Task: estimate the WC result for NaLi2AcP2 [P-3m1, trigonal].
Answer: calculated E_gap 0.84 eV

Q: What does DFT-HSE06 give for ZrCo2Al [P4/mmm, tetragonal] (P4/mmm chemical order, 67% hetero-pairs)?
A: The calculated E_gap is 0.00 eV.

Task: estimate the vdW-DF-cx result for Ba3Nb2TiO9 [P-3m1, trigonal].
Answer: calculated E_gap 0.00 eV

Task: estimate the HISS result for K2Li2HfS4 [C2/m].
Answer: calculated E_gap 2.90 eV

Q: What does r2SCAN+D4 give for TeAs2 [P-3m1, trigonal] (at p = 1 GPa)?
A: The calculated E_gap is 0.00 eV.

Task: estimate the DFT-PBEsol result for Ir4Ni5 [I4/mmm].
Answer: calculated E_gap 0.00 eV

Q: What does DFT-HSE06 give for Ag3AuHg2O8 [P-1] (remark: doubtful: two programs disagree under PBEsol)?
A: The calculated E_gap is 1.96 eV.

Q: What does DFT-HSE06 give for tungsten telluride [P63mc, hexagonal] (constrained to the PtTe2 lattice)?
A: The calculated E_gap is 0.00 eV.
Experiment gives WTe2 (1T' monolayer, Pmn21) a band gap of 0.06 eV (monolayer, film, ARPES).

Task: estimate the HSE06+D3(BJ) result for C14H6Br2O2 [P-1, triclinic] (at p = 6 GPa).
Answer: calculated E_gap 1.81 eV

Q: What does DFT-HSE06 give for WPbO4 [P213, cubic]?
A: The calculated E_gap is 5.70 eV.
Experimentally, WPbO4 (scheelite, I41/a) has a band gap of 3.9 eV.

Q: What does HSE06+D3(BJ) give for Cu2TiTe3 [P21/m, monoclinic]?
A: The calculated E_gap is 0.22 eV.

Q: What does mTASK give for potassium ytterbium diselenide [P63/mmc, hexagonal] (remark: 4f levels left out)?
A: The calculated E_gap is 3.73 eV.

Q: What does SCAN0 give for Ag2HgSiS2Se2 [C2]?
A: The calculated E_gap is 2.04 eV.

Task: estimate the DFT-HSE06 result for K4AuCuAsP [Cm, monoclinic] (at p = 1 GPa).
Answer: calculated E_gap 1.72 eV

Task: estimate the vdW-DF3-opt2 result for WO3 [P4/nmm] (+2.25% shear strain between [100] and [001]).
Answer: calculated E_gap 0.60 eV
Experiment gives unstrained WO3 (P21/c) a band gap of 2.6 eV.

Task: estimate the HSE06@PBE result for gallium(III) nitride [P63/mmc, hexagonal].
Answer: calculated E_gap 2.55 eV
Experimentally, GaN (wurtzite, P63mc) has a band gap of 3.4 eV (at Γ).

Q: What does TASK give for Zr2Pt2GaBi [I-42d, tetragonal] (+2% biaxial strain parallel to (110))?
A: The calculated E_gap is 1.08 eV.

Q: What does rev-vdW-DF2 give for CClN [Imm2, orthorhombic]?
A: The calculated E_gap is 5.18 eV.

Q: What does v2-sregTM give for CaRuC [P4/nmm, tetragonal] (at p = 1.5 GPa)?
A: The calculated E_gap is 0.00 eV.

Q: What does DFT-HSE06 give for ordered Sc0.5Ga2.5BN4 [P3m1, trigonal]?
A: The calculated E_gap is 3.17 eV.

Q: What does HSE06+D3(BJ) give for C3Te2 [Cmce, orthorhombic]?
A: The calculated E_gap is 0.85 eV.

Task: estimate the DFT (LDA) result for KSnAs [P63mc, hexagonal].
Answer: calculated E_gap 0.45 eV
When it is measured, the optical gap is 0.65 eV (from a Tauc plot for an indirect gap, at an unstated temperature, by diffuse reflectance).

Task: estimate the DFT-HSE06 result for Cs2RuCl5Br [I4mm, tetragonal] (remark: doubtful: the run may have ended in a false, metastable or unconverged electronic or spin state).
Answer: calculated E_gap 0.00 eV

Task: estimate the DFT-HSE06 result for WCo2 [C2/m] (at 12 GPa).
Answer: calculated E_gap 0.00 eV

Task: estimate the HISS result for MnPt2Co3 [C2/m, monoclinic] (+1.5% strain applied along the [010] axis).
Answer: calculated E_gap 0.00 eV

Task: estimate the DFT-PBEsol result for WCo3 [Pm-3n, cubic].
Answer: calculated E_gap 0.00 eV

Q: What does DFT-HSE06 give for IrSbP [P21/c, monoclinic] (+0.8% biaxial strain parallel to (001))?
A: The calculated E_gap is 1.52 eV.

Task: estimate the DFT-HSE06 result for BaBi2N2 [I4/mmm, tetragonal].
Answer: calculated E_gap 0.00 eV

Q: What does DFT-HSE06 give for Cu2In2S3Te [C2] (at 1 GPa)?
A: The calculated E_gap is 1.22 eV.

Task: estimate the DD-RSH-CAM result for C4H6N4O3Se2 [P-1, triclinic] (at p = 1 GPa).
Answer: calculated E_gap 5.92 eV

Task: estimate the DFT-HSE06 result for ScPt5Sb [P4/mmm, tetragonal] (at p = 4.5 GPa).
Answer: calculated E_gap 0.00 eV

Task: estimate the DD-RSH-CAM result for C2H6N10O2 [P-1, triclinic] (at p = 2 GPa).
Answer: calculated E_gap 5.91 eV